First-principles data

With DFT (r2SCAN), we obtain for the (2 1 0) facet of ZrNi₄Ge₂ [P4₂/mnm, no. 136] (non-spin-polarized) a work function of 4.28 eV.
Calculations on the (1 0 0) facet of Gd₃Ga₅O₁₂ garnet with DFT (r2SCAN) (remark: may be polar) yield a surface energy of 1.91 J/m².
With a hydrogen-like model (on r²SCAN's band mass), we obtain for a Na-for-Hg substitution (Na(Hg)) in AgCuHgSiSe₄ [I4̄, no. 82] (remark: a hydrogen-like estimate) a defect's acceptor level, above the valence-band top of 0.04 eV and a defect's deepest level, from the nearer band edge of 0.04 eV.
With DFT (r2SCAN), we obtain for alpha-boron oxide [P3₁21, no. 152] a density of 2.53 g/cm³, an energy above competing phases of -1885 meV/atom and a cohesive energy of 6.69 eV/atom. Measurements on it find a density of 2.56 g/cm³ (B2O3-I (hexagonal)) and a cohesive energy of 6.4718 eV per atom (hexagonal, 0 K).
Calculations on the (0001) facet of Ti₄GaN₂ [P6₃/mmc, no. 194] with DFT (r2SCAN) yield a surface energy of 2.19 J/m².
With hybrid DFT (HSE06), we obtain for KAg₂PS₄ [I4̄2m, no. 121] a theoretical band gap of 2.21 eV. Measurements on it find a band gap of 2.92 eV (powder, optical absorption edge).
Calculations on the (110) surface of Pr2HoSi2 [P4/mbm] with DFT (r2SCAN) yield a work function of 2.77 eV.
With r²SCAN+rVV10, we obtain for the (1 1 1) facet of CuBe₂GaSe₄ [I4̄2m, no. 121] (remark: may be polar) a surface energy of 0.83 J/m².
Calculations on TlAg₁₇In₉Al₉O₃₆ [P3m1, no. 156] with r²SCANh yield a theoretical band gap with spin-orbit coupling of 1.68 eV, a density of 6.99 g/cm³ and an energy above competing phases of 114 meV/atom.
Calculations on 3R-NbSe2 [R3m] with r²SCAN+rVV10 yield a barrier to sliding of 1.61 meV/Å² and a barrier to sliding, at the harder gap if there are two of 1.61 meV/Å².
With DFT (r2SCAN), we obtain for the (1 1 1) facet of Zn₂Te₃O₈ [C2/c, no. 15] an adsorption energy of whole H2 in r2SCAN of -0.11 eV.
With r²SCAN+rVV10, we obtain for a neutral Hf vacancy defect (Vac(Hf)) in HfGeSe₃ [Pnma, no. 62] a change of the net moment by a vacancy of 0.00 μB.
Calculations on the (1 1 0) facet of Nb₅Te₄ [I4/m, no. 87] with DFT (r2SCAN) yield an adsorption energy of H by r2SCAN of 0.22 eV.
Calculations on BaSr₂I₆ [C2/c, no. 15] with r²SCAN+rVV10 yield an electron self-trapping energy of 0.20 eV and a depth of the self-trapped electron's level of 0.93 eV.
With DFT (r2SCAN), we obtain for the (1 1 2) facet of CoIn₈(PF₆)₇F₆ [P1̄, no. 2] (remark: perhaps lowered by a distortion) a surface energy of 0.07 J/m².
Calculations on manganese bismuth telluride [R3̄m, no. 166] with vdW-DF-cx yield a density of 7.58 g/cm³ and an energy above competing phases of 35 meV/atom.
Calculations on TiRh2Be [Fm-3m] with r²SCAN, from the Fermi surface yield a mean plasma frequency of 2.21 eV.
With r²SCAN+rVV10, we obtain for Li₂CdSn₂ [I4₁/amd, no. 141] a magnetic moment of 0.00 μB per atom.
Calculations on LaAsS [Pnma] with DFT (r2SCAN) yield a density of 5.66 g/cm³, an energy above competing phases of -90 meV/atom, a cohesive energy of 5.15 eV/atom and a states at Fermi level of 0.00 per eV per atom.
Calculations on TiRh₄In₃ [I4/mmm, no. 139] with r²SCAN, from the Fermi surface yield a mean plasma frequency of 3.90 eV.
Calculations on the (0 0 1) facet of Ni₅InAl₂ [I4/mmm, no. 139] (non-spin-polarized) with DFT (r2SCAN) yield a surface energy of 1.73 J/m².
Calculations on Pb on Se's site in Bi4O4Se3 [Amm2] with the study of a defect (r²SCAN, against HSE06's band edges) yield a defect's formation energy in mid-gap, under the growth that favours it of 2.90 eV and a defect's formation energy in mid-gap on its cheapest site, under the growth that favours it of 2.74 eV.
Calculations on MgCu5 [F-43m] with DFT (r2SCAN) yield a density of 7.28 g/cm³, an energy above competing phases of 63 meV/atom, a cohesive energy of 3.53 eV/atom and a states at Fermi level of 0.34 per eV per atom.
With DFT (r2SCAN), we obtain for Hf₆CN₂ [P3̄1m, no. 162] a volume of 15.8 Å³ per atom.